When hexagonal Bi2Ge3O9 in P63/m is calculated with an optimally tuned hybrid (PBE-based), the tuned short-range Hartree–Fock exchange fraction is 26.1 % and the WF spread Ω for the orbital used to tune the hybrid is 0.94 Å².
When B2 CoFe is calculated with r2SCAN, for the best-conducting or the mean polarisation (remark: above a zero of ε1 at 2.12 eV that is too damped to count), the lowest plasmon energy (best-conducting or mean polarization) is 8.84 eV.
When chalcopyrite magnesium germanium diarsenide (bands: hse06, direction: fastest, kelvin: 300, field: 100, length: 50, height: 0.55) is calculated with ensemble Monte Carlo (on r2SCAN's valleys corrected by HSE06, with an input set by hand) (remark: with an input chosen by hand), the average electron transit velocity for the first 50 nm traveled in a 100 kV/cm field is 4.07 10⁷ cm/s and the electron mobility parallel to the electric field (Monte Carlo) is 3400 cm²/Vs.
We ran DFT-r2SCAN on a (121)-oriented orthorhombic Al2Sc5O2 surface in Imma and found that its surface formation energy is 1.2 J m-2.
We ran DFT-r2SCAN on HfZrO in P21/c and found that its λ × mean-squared phonon energy is 172 meV² and its ω_log (r2SCAN) is 19.9 meV.
When MgGaVO4 in P4122 is calculated with DFT-HSE06, the Λ at κ_cum/κ_L = 0.5 (HSE06 phonon BTE, 300 K) is 142.4 nm, the four-phonon scattering fraction for heat-carrying phonons at room temperature (BTE, HSE06) is 2.3 % and the fraction of bulk lattice thermal conductivity retained at a grain size of 50 nm at room temperature (HSE06) is 31.6 %.
When monoclinic IrMg3La in P21/m is calculated with DFT-r2SCAN, the rigidity modulus is 20 GPa and the Young's modulus of elasticity is 53 GPa.
When tetragonal ordered Mg0.4Cd0.2Zn0.4S in I-4m2 is calculated with Meep, on r2SCAN with the gap of HSE06, the metalens zone efficiency at 633 nm is 39.4 %.
When the (21-34) surface of Ho3CrO6 in R-3 is calculated with DFT-r2SCAN, the surface formation energy is 1.5 J m-2.
We ran r2SCAN+rVV10 on PuBi2 in Cmcm and found that its total magnetic moment per atom is 0.0 μ_B/atom.
We ran HSE06, of the electrons alone, at long wavelengths on Ca4Ta2O9 in P-3c1 and found that its refractive index anisotropy (Δn) is 0.029 and its refractive index n is 1.855.
We ran r2SCAN+rVV10 on orthorhombic InCdPSe in Pmn21 and found that its calculated density is 5.21 g/cm3, its signed distance to the hull of all other phases (positive above) is 14 meV/atom and its crystal binding energy relative to isolated atoms is 3.08 eV/atom.
When MgBe2As2 in P-3m1 (gap: G0W0, wavelength: 365, pitch: 164, height: 292) is calculated with r2SCAN with the gap of G0W0@r2SCAN, with independent particles, the refractive index n of the film at 365 nm is 3.81 and the Im(ñ) of the film at 365 nm is 0.00.
We ran Boltzmann equation in r2SCAN+rVV10 on rhombohedral ordered Sn0.2Ge0.8Te0.8Se0.2 in R3m and found that its relative coherence contribution to the lattice thermal conductivity at room temperature (BTE, r2SCAN) is 10.55 %, its max-to-min anisotropy ratio of the phonon thermal conductivity at room temperature from r²SCAN BTE calculations is 1.94, its worst-direction phonon thermal conductivity k_ph at room temperature (Boltzmann transport, r2SCAN) is 1.51 W m-1 K-1, its average phonon broadening relative to mode frequency at room temperature from the BTE with the r2SCAN functional is 1.82 % and its directionally averaged lattice thermal conductivity κ_L at room temperature from the r2SCAN phonon BTE is 2.46 W m-1 K-1.
When orthorhombic MoHfN2 in Pnma is calculated with Boltzmann equation in the hybrid HSE06 (remark: without scattering by electrons; metallic, and in good metals electrons carry most of the heat; the lattice part leaves out scattering by electrons, so may be too high), the lattice thermal conductivity anisotropy ratio κ_max/κ_min at room temperature (BTE, HSE06) is 2.29, the HSE06-BTE phonon thermal conductivity at room temperature, minimised over all directions is 11.15 W m-1 K-1, the average lattice thermal conductivity at room temperature from the Boltzmann transport equation (HSE06) is 16.22 W m-1 K-1 and the orientation-averaged phonon thermal conductivity at room temperature for a crystallite size of 20 nm, calculated with the HSE06 hybrid functional is 5.29 W m-1 K-1.
When tetragonal Cu2BaSe2 in I4/mmm is calculated with TASK, the calculated bandgap energy is 1.4 eV. Experimentally, Cu2BaSe2 (Pnma) has a band gap of 1.8 eV (powder, 295 K, diffuse reflectance).